First-principles data

YCoAl2 [Cmcm, No. 63], compare: mixture; PBEsol; V0 (PBEsol) 17.19 Å³ per atom; PBEsol formation energy -0.548 eV per atom
Hf4NiRh [F-43m], compare: elements; PBEsol; V0 (PBEsol) 18.16 Å³ per atom; PBEsol formation energy -0.468 eV per atom
Ti2S [Pnnm, No. 58], compare: elements; PBEsol; V0 (PBEsol) 14.17 Å³ per atom; PBEsol formation energy -1.230 eV per atom [experiment: volume = 14.72 Å³/atom (diffraction)]
MgTiRh [P4/nmm, No. 129], compare: mixture; PBEsol; V0 (PBEsol) 16.00 Å³ per atom; PBEsol formation energy -0.556 eV per atom